{"compound": "As1 Gd1 Ge39 S7 Se32", "space_group": "P1", "method": "HSE06", "computed band gap [eV]": 1.62}
{"compound": "Al2 Se1 Te2", "space_group": "Pm", "method": "r2SCAN+rVV10", "computed band gap [eV]": 0.92}
{"compound": "Ca1 Cs1 H5 Rb2", "space_group": "Immm", "method": "G0W0 with spin-orbit coupling", "computed band gap [eV]": 5.68}
{"compound": "Pt2BrCl3", "space_group": "Cmc21", "method": "HSE06", "computed band gap [eV]": 2.97}
{"compound": "MgPt2Al", "space_group": "P4/mmm", "method": "r2SCAN", "computed band gap [eV]": 0.00}
{"compound": "Ca1 Mg1 S2", "space_group": "R-3m", "method": "HSE06", "computed band gap [eV]": 3.77}
{"compound": "La6 Mg1 O20 P4", "space_group": "P-1", "method": "HSE06", "computed band gap [eV]": 6.65}
{"compound": "HfGeSe3", "space_group": "Pnma", "method": "HSE06", "computed band gap [eV]": 1.31}
{"compound": "Cd1 In1 Ni3 S2", "space_group": "R-3m", "method": "r2SCANh", "computed band gap [eV]": 0.00}
{"compound": "Co18 Cu7 Ir1 Ni14", "space_group": "R3m", "method": "r2SCAN", "computed band gap [eV]": 0.00}
{"compound": "Ba7Ta8O24", "space_group": "Pm-3m", "method": "r2SCAN", "computed band gap [eV]": 0.00}
{"compound": "Hf2 O8 Sn1 Ti1", "space_group": "P2", "method": "HSE06", "computed band gap [eV]": 5.01}
{"compound": "Ba2 Hf1 O8 Sc2 Sr2 Te2 Zn1", "space_group": "I-4m2", "method": "HSE06", "computed band gap [eV]": 3.06}
{"compound": "O4 Pa1 Y1", "space_group": "I41/amd", "method": "DD-RSH-CAM with spin-orbit coupling", "computed band gap [eV]": 5.75}
{"compound": "As2 Be1 Si1", "space_group": "Pca21", "method": "HSE06", "computed band gap [eV]": 1.66}
{"compound": "Hg1 O24 Sn7 Sr8", "space_group": "P-1", "system": "NSP calculation", "method": "r2SCANh", "computed band gap [eV]": 0.51}
{"compound": "Sr3IrO6", "space_group": "Fddd", "method": "HSE06", "computed band gap [eV]": 1.93}
{"compound": "B12 Mg1 Si2", "space_group": "Pbam", "method": "HSE06", "computed band gap [eV]": 2.51}
{"compound": "tetragonal LaVO4", "experiment": "LaVO4 (P21/c): optical gap 3.4 eV (roughly, from a Tauc plot that assumes an indirect gap, at room temperature, by diffuse reflectance, on a polycrystal)", "method": "r2SCAN+U", "computed band gap [eV]": 3.48}
{"compound": "Al1 Ir4 Os4 Ta3 Ti1 Zn3", "space_group": "P-43m", "method": "r2SCAN", "computed band gap [eV]": 0.00}
{"compound": "LiBa2Mg2Al5N8", "space_group": "P-1", "method": "HSE06", "computed band gap [eV]": 3.58}
{"compound": "LuAlO3", "space_group": "Pnma", "method": "PBE0", "computed band gap [eV]": 8.48}
{"compound": "KLiSiB3", "space_group": "R-3m", "method": "r2SCAN+rVV10", "computed band gap [eV]": 1.37}
{"compound": "Ce1 O48 Po1 Sr23 Te7", "space_group": "P-1", "method": "r2SCANh", "computed band gap [eV]": 1.71}
{"compound": "Ag32IrO16N15S8", "space_group": "P1", "method": "r2SCANh", "computed band gap [eV]": 1.77}
{"compound": "Bi2 Sr5 Te2", "space_group": "R3", "method": "r2SCANh", "computed band gap [eV]": 2.11}
{"compound": "Al1 O2 Rb1", "space_group": "Fd-3m", "method": "GW (G₀W₀@r2SCAN)", "computed band gap [eV]": 6.57}
{"compound": "Mo1 N2 Sc1", "space_group": "Pnma", "system": "NSP calculation", "method": "r2SCAN", "computed band gap [eV]": 0.00}
{"compound": "Cs1 I3 Li2", "space_group": "Cmcm", "method": "HSE06", "computed band gap [eV]": 5.10}
{"compound": "Bi4 Ca4 O13 U1", "space_group": "P4/m", "method": "HSE06", "computed band gap [eV]": 2.67}
{"compound": "Al2 Cu1 Pt1", "space_group": "Fm-3m", "method": "PBEsol", "computed band gap [eV]": 0.00}
{"compound": "Fe1 Ni1 Te1", "space_group": "R3m", "method": "r2SCAN", "computed band gap [eV]": 0.00}